{"formula": "CsCu2I3", "sg": "#63", "xc": "r2SCAN-L", "a [Å]": 10.132, "lattice constant b [Å]": 13.393, "lattice parameter c [Å]": 6.296, "experiment": "a = 10.505, b = 13.147, c = 6.072 Å (diffraction, on the paper's own axes)"}
{"formula": "B2 RuGa", "sg": "#221", "xc": "B3LYP", "a [Å]": 3.038, "experiment": "a = 3.01 Å (CsCl type)"}
{"formula": "beta-MgMoO4", "xc": "vdW-DF3-opt2", "a [Å]": 10.315, "lattice constant b [Å]": 9.307, "lattice parameter c [Å]": 7.059, "interaxial angle β [deg]": 107.02}
{"formula": "CaC2-type LuC2", "xc": "r2SCAN", "a [Å]": 3.566, "lattice parameter c [Å]": 6.033, "experiment": "a = 3.563, c = 5.964 Å (diffraction)"}
{"formula": "beta-LiGaO2", "xc": "r2SCAN+D4", "a [Å]": 5.378, "lattice constant b [Å]": 6.323, "lattice parameter c [Å]": 4.986, "experiment": "a = 5.402, b = 6.372, c = 5.007 Å (orthorhombic wurtzite-like, 300 K, Pna21 setting, on the paper's own axes)"}
{"formula": "Bi3(TeO6)(BO3)", "sg": "#173", "xc": "r2SCAN0", "a [Å]": 8.713, "lattice parameter c [Å]": 5.917, "experiment": "a = 8.751, c = 5.898 Å (293 K, diffraction)"}
{"formula": "Cr3Ir", "sg": "#223", "xc": "PBE0", "a [Å]": 4.860, "experiment": "a = 4.681 Å (298 K, powder X-ray diffractometry)"}
{"formula": "Ru2Ge3", "sg": "#116", "xc": "r2SCAN-L", "a [Å]": 5.764, "lattice parameter c [Å]": 9.339, "experiment": "a = 5.709 Å (tetragonal Ru2Si3 type, x-ray diffraction)"}
{"formula": "B1 LaS", "xc": "PBE", "a [Å]": 5.882, "experiment": "a = 5.84 Å (rock-salt)"}
{"formula": "ε-Cu3Sn", "sg": "#63", "xc": "PBEsol", "a [Å]": 5.447, "lattice constant b [Å]": 47.765, "lattice parameter c [Å]": 4.250, "experiment": "a = 5.52, b = 47.79, c = 4.333 Å (293 K, diffraction, on the paper's own axes)"}
{"formula": "hexagonal WC", "sg": "P-6m2", "xc": "HSE06+D3", "a [Å]": 2.874, "lattice parameter c [Å]": 2.808, "experiment": "a = 2.9, c = 2.828 Å (WC type)"}
{"formula": "LaIn3", "sg": "#221", "xc": "LDA", "a [Å]": 4.656, "experiment": "a = 4.732 Å"}
{"formula": "hexagonal Mn3Ge", "sg": "#194", "xc": "r2SCANh", "a [Å]": 5.649, "lattice parameter c [Å]": 4.487, "experiment": "a = 5.347 Å (D0_19, composition Mn3.4Ge)"}
{"formula": "rock-salt VN", "xc": "SCAN", "a [Å]": 4.151, "experiment": "a = 4.14 Å (cF8)"}
{"formula": "Ag3VO4", "sg": "#15", "xc": "r2SCAN0", "a [Å]": 10.366, "lattice constant b [Å]": 4.964, "lattice parameter c [Å]": 10.238, "interaxial angle β [deg]": 116.78, "experiment": "a = 10.188, b = 4.975, c = 10.201 Å (single crystal, 153 K, single-crystal X-ray diffraction, on the paper's own axes)"}
{"formula": "rhombohedral CsGeCl3", "xc": "r2SCAN+D4", "a [Å]": 7.654, "lattice parameter c [Å]": 9.425}